Computed values

optB88-vdW gives tetragonal Li2ZnSnSe4 (I-4) (+1% equibiaxial strain in (001)) a volume of 26 Å³ per atom. In experiments on unstrained Li2ZnSnSe4 (Pc), the volume is 24.45 Å³/atom (296 K, diffraction).
PET-OMAD-S+D3(BJ) (machine-learned potential) predicts that monoclinic ordered In0.5Al0.5As0.5Sb0.25P0.25 (Pm) (+2% equibiaxial strain in (100)) has a volume of 26 Å³ per atom.
LDA gives PdAu2Ag2Sb (P-4m2) a volume of 20 Å³ per atom.
PBE gives orthorhombic ordered InP0.75Sb0.25 (Amm2) a volume of 29 Å³ per atom.
PBEsol gives monoclinic AlIn5As6 (Cm) ([010] axis strained uniaxially by +2%) a volume of 27 Å³ per atom.
PET-OMat-S (machine-learned potential) gives tetragonal Ge3C (P-4m2) a volume of 17 Å³ per atom.
PBEsol gives orthorhombic VMoCo2Si2 (Pmn2_1) (+1.5% equibiaxial strain in (001)) a volume of 12 Å³ per atom.
PBE predicts that cubic perovskite lanthanum aluminate ([001] axis strained uniaxially by +3%) has a volume of 11 Å³ per atom. As measured, unstrained LaAlO3 (Pm-3m) has a volume of 11.08 Å³/atom (diffraction).
r2SCAN gives hexagonal molybdenum mononitride (P6_3/mmc) a volume of 10 Å³ per atom. When MoN (P63mc) is measured, the volume is 10.01 Å³/atom (diffraction).
LDA gives orthorhombic MnFe2Pt4Ni5 (Pmm2) (+2% equibiaxial strain in (100)) a volume of 12 Å³ per atom.
PBEsol predicts that monoclinic silicon carbide (Cc) has a volume of 11 Å³ per atom. As measured, SiC (24-layer polytype, R3m) has a volume of 10.37 Å³/atom (diffraction).
PET-OMat-S (machine-learned potential) gives Ca2Cr2O5 (Pbam) (+1% biaxial strain in the (001) plane) (remark: not the ground state) a volume of 12 Å³ per atom.